Computed values

C$_{12}$H$_{12}$O$_4$ (C2/m) (at a pressure of 4.5 GPa) was studied in r2SCAN+D3(BJ), where its volume per atom equals 7 Å³/atom. In experiments on C12H12O4 (C2/m) at ambient pressure, the volume is 9.20 Å³/atom (293 K, diffraction). CoAg2Cu2 (I4/mmm) (+1% biaxial strain in the (001) plane) was studied in EAM (force field), where its volume per atom equals 14 Å³/atom. Within MACE-MPA-0 (machine-learned potential), CaBiS2Br (C2/m) is found to have a volume per atom of 28 Å³/atom. Nb$_7$Mo (P4/mmm) (-1.5% (110) biaxial strain) was studied in r2SCAN+D3(BJ), where its volume per atom equals 17 Å³/atom.